Simulation summary

Crystal & Space group & System & Theory & Remark & Result & experiment \\
\hline
ordered Mg$_{0.5}$Cd$_{0.25}$Zn$_{0.25}$S & No. 160 & P$_{\mathrm{S}}$ center (next to 1 Mg and 3 Zn), 1 of 16 replaced & HSEsol & doubtful & calculated width of the largest electronic gap close to E$_{F}$ 1.604 eV; total magnetic moment per cell 1 μ_B; largest local spin magnetic moment μ$_{spin}$ 0.311 μ_B & - \\
m-hafnium(IV) oxide & - & Hf$_{\mathrm{i}}^{0}$ center, 24-atom supercell, Hf-rich conditions & DFT (PBE) & doubtful: it includes the strain energy of another functional's geometry & ΔE$_{f}$ 6.0 eV & - \\
diamond cubic elemental silicon & - & (001) face, slab thickness 6.8 Å, H-passivated & HSE06 hybrid DFT & - & calculated E$_{g}$^dir 2.410 eV & bulk Si (Fd-3m): smallest direct gap = 3.37 eV (298 K) \\
HfSeTe & No. 156 & V$_{\mathrm{Hf}}^{0}$ center, 27-atom supercell & r2SCAN+D3(BJ) & - & DOS near E$_{F}$ (about ±0.4 eV) 0.207 states/eV per atom & - \\
PtSn$_{4}$ & No. 68 & (110) face, film thickness 8.4 Å & DFT (PBE) & doubtful: it includes the strain energy of another functional's geometry & E$_{surf}$ 0.6 J m-2 & - \\
theta-Al2O3 & C2/m & (100) surface, 11.6 Å film & DFT (PBEsol) & doubtful: it includes the strain energy of another functional's geometry & E$_{surf}$ 0.7 J m-2 & Al2O3 (phase not stated): mean surface energy = 0.905 J/m² (polycrystal) \\
zeta′-Au$_{5}$Sn & - & V$_{\mathrm{Sn}}^{0}$ center, 24-atom supercell & DFT (PBEsol) & doubtful: the k-mesh, or the interpolation on it, may be too coarse & DOS near E$_{F}$ (about ±0.4 eV) 0.356 states/eV per atom & - \\
C40 niobium disilicide & - & (0001) face, film thickness 8.8 Å & DFT (PBE) & - & E$_{surf}$ 2.2 J m-2 & - \\
Cd3TeSe2 & Cmc21 & - & DFT (PBE) & - & E$_{form}$ -0.6 eV atom⁻¹ & - \\
ordered In$_{0.6}$Ga$_{0.4}$Sb & No. 5 & - & DFT (PBE) & doubtful: it includes the strain energy of another functional's geometry & E$_{form}$ -0.1 eV atom⁻¹ & - \\
LiCuTi4S8 & F-43m & - & DFT (PBE) & - & E$_{form}$ -1.3 eV atom⁻¹ & - \\
In$_{2}$AlSb$_{3}$ & No. 119 & (100) face, film thickness 6.9 Å & DFT (PBE) & - & calculated E$_{g}$^dir 0.636 eV & - \\
Ga$_{2}$AlSb$_{3}$ & No. 119 & (100) face, film thickness 6.6 Å & PBE+D4 & - & conduction band minimum below the vacuum level 4.6 eV & - \\
α-Bi$_{2}$Pd & No. 12 & (010) face, film thickness 4.3 Å & DFT (PBE) & - & E$_{surf}$ 0.6 J m-2 & - \\
ordered Hf$_{0.5}$Ti$_{0.5}$SnS$_{4}$ & No. 12 & - & r2SCAN meta-GGA & doubtful: it includes the strain energy of another functional's geometry & mixing energy relative to TiSnS$_{4}$ and HfSnS$_{4}$ in the Imma structure 2.542 meV/atom & - \\
BaCP$_{2}$ & No. 166 & (10$\bar{1}$0) face, film thickness 7.5 Å & DFT (PBE) & - & conduction band minimum below the vacuum level 3.1 eV & - \\
orthorhombic Ag$_{3}$Sn & - & (100) face, film thickness 7.2 Å & DFT (PBEsol) & - & E$_{surf}$ 0.8 J m-2 & - \\
MoFeCo$_{2}$P$_{2}$ & No. 189 & N$_{\mathrm{i}}^{0}$ center, 36-atom simulation cell, with respect to the elemental phases & DFT (PBE) & - & ΔE$_{f}$ 2.5 eV & - \\
layered hexagonal aluminium nitride & No. 194 & (10$\bar{1}$0) face, film thickness 8.6 Å & PBE+D3(BJ) & doubtful: it includes the strain energy of another functional's geometry & E$_{surf}$ 2.3 J m-2 & - \\
YLuO$_{3}$ & No. 161 & - & DFT (PBE) & doubtful & average distance d$_{avg}$ from Lu to the 6 nearest atoms 2.238 Å & - \\
K$_{2}$PtH$_{4}$ & No. 139 & (100) face, film thickness 5.7 Å & PBE0@PBE & - & calculated E$_{g}$^dir 5.079 eV & - \\
CoPd2Ni & Pmm2 & - & EAM (force field) & - & polycrystalline shear modulus in the Voigt-Reuss-Hill approximation 50.22 GPa; polycrystalline Young's modulus (Hill) 137.4 GPa; Voigt-Reuss-Hill Poisson ratio ν$_{VRH}$ 0.368; aggregate compressional wave velocity V$_{P}$ 4.806 km/s; transverse elastic wave velocity in the polycrystal 2.194 km/s; Debye temperature derived from elastic moduli 311.9 K & - \\
Na$_{5}$C$_{3}$N$_{6}$ & No. 229 & H$_{\mathrm{C}}$ center, 1 of 6 replaced & r2SCAN meta-GGA & doubtful & DOS near E$_{F}$ (about ±0.4 eV) 0.524 states/eV per atom & - \\
ordered Cd$_{0.5}$Zn$_{0.5}$Se & No. 156 & (11$\bar{2}$0) face, film thickness 8.3 Å & HSE06@PBE & - & conduction band minimum below the vacuum level 3.8 eV & - \\
ordered ZnS$_{0.6}$Se$_{0.4}$ & No. 160 & (11$\bar{2}$0) face, film thickness 3.9 Å & PET-OMat-S (machine-learned potential) & - & E$_{surf}$ 0.3 J m-2 & - \\
ordered CdS$_{0.75}$Te$_{0.25}$ & No. 166 & (11$\bar{2}$0) face, film thickness 3.9 Å & r2SCAN meta-GGA & - & mean nearest-neighbour distance 2.522 Å; film thickness measured between the outermost atomic centers 3.015 Å; shortest interatomic distance d$_{min}$ 2.467 Å & - \\
TiS$_{3}$ (titanium trisulphide) & No. 11 & atomically thin sheet, 1L & DFT (PBEsol) & - & conduction band minimum below the vacuum level 5.2 eV & - \\
RbKRe4As4 & C2/m & (010) surface, 7.9 Å film & PET-OMat-S (machine-learned potential) & - & E$_{surf}$ 1.2 J m-2 & - \\
LiAgF$_{2}$ & No. 31 & (100) face, film thickness 6.3 Å & rSCAN & - & calculated VBM–CBM gap 2.2 eV & - \\
ordered ScNbAl$_{0.5}$Ga$_{1.5}$Sb$_{2}$ & No. 8 & - & DFT (PBEsol) & - & density ρ 7.141 g/cm3; mean nearest-neighbour distance 2.805 Å; a-axis lattice constant 7.876 Å; b-axis lattice constant 7.912 Å; lattice parameter c 7.711 Å; β angle of the conventional unit cell 104.8 ° & - \\
B1 zirconium(III) nitride & - & - & r2SCAN meta-GGA & - & DOS near E$_{F}$ (about ±0.4 eV) 0.327 states/eV per atom; polycrystalline shear modulus in the Voigt-Reuss-Hill approximation 157.5 GPa; polycrystalline Young's modulus (Hill) 394.3 GPa; elastic stiffness c11 554.4 GPa; elastic stiffness c12 119.4 GPa; elastic stiffness c44 126.7 GPa & shear modulus = 160 GPa, Young's modulus = 510 GPa (fcc), C11 = 471 GPa (295 K, neutron scattering), C12 = 88 GPa (rock salt), C44 = 138 GPa (295 K, neutron scattering) \\
2H-gallium monosulfide & - & atomically thin sheet, layer count 3 & r2SCAN+D3(BJ) & - & valence band maximum below the vacuum level 6.1 eV & GaS (P63/mmc): ionisation energy = 6.5 eV (ultraviolet photoemission in ultrahigh vacuum) \\